DFT results

Hf2VIrO8 (Cmm2); PBEsol; volume 11 Å³ per atom
ScInZr2N4 (Cmmm); r²SCAN; volume 12 Å³ per atom
Sr3PCl3 (Pm-3m); PET-OMat-S (machine-learned potential); volume 32 Å³ per atom
AgTlSe2 (R-3m); r²SCAN; volume 23 Å³ per atom [experiment: AgTlSe2 (P-31m): volume 28.01 Å³/atom (diffraction)]
Sr3Hg2Mg2P4 (P-3m1); OFR2; volume 24 Å³ per atom
Co2RhNi3Mg6 (Immm), +2% biaxial strain in the (001) plane; vdW-DF-cx; volume 14 Å³ per atom
Y3PtGa3Si2 (P-62m); PBEsol; volume 19 Å³ per atom
ordered Ba0.5Ca0.5AgTeF (P4mm), at 2 GPa; PBEsol; volume 21 Å³ per atom
Ag2ScAlO4 (P-3m1), 1 + 1 superlattice; PET-OMat-S+D3(BJ) (machine-learned potential); volume 12 Å³ per atom
CsZnTlF4 (I4mm); HSE06; volume 19 Å³ per atom
La4Ni4As2SbP (Imm2); MACE-MPA-0 (machine-learned potential); volume 21 Å³ per atom
CsRb2SbF6 (R3); PET-MAD-S 1.6 (machine-learned potential); volume 22 Å³ per atom
ordered TiCuSiAs0.5P0.5 (P4mm); HSE06; volume 14 Å³ per atom
BeHg3S4 (I-42m), -0.5% biaxial strain in the (001) plane; PBEsol; volume 22 Å³ per atom
CdMg2Cu2 (I4/mmm); PBEsol; volume 18 Å³ per atom
Y2CuAl (P4/mmm); r²SCAN; volume 22 Å³ per atom
K2SnSeTe (P2_1/m); HSE06; volume 40 Å³ per atom
Mo2N (R-3m); HSE06; volume 12 Å³ per atom [experiment: Mo2N (I41/amd): volume 11.76 Å³/atom (diffraction)]
ZrRuFeSn (F-43m); HSEsol; volume 15 Å³ per atom
orthorhombic Bi2SiO5 (Cmc2_1), -3% uniaxial strain along [100]; r²SCAN; volume 14 Å³ per atom
Ti2NbWN2 (P4mm); HSE06; volume 12 Å³ per atom
ordered Cs0.5K0.5MgSb0.25As0.75 (I4mm), +0.75% biaxial strain in the (001) plane; PET-OMAD-S (machine-learned potential); volume 30 Å³ per atom
ZrPdIn (P6_3/mmc); HSE06; volume 19 Å³ per atom
Mg2SiO4 (Fd-3m), +3% biaxial strain in the (110) plane; SCAN+rVV10; volume 10 Å³ per atom [experiment: unstrained Mg2SiO4 (Fd-3m): volume 9.36 Å³/atom (diffraction)]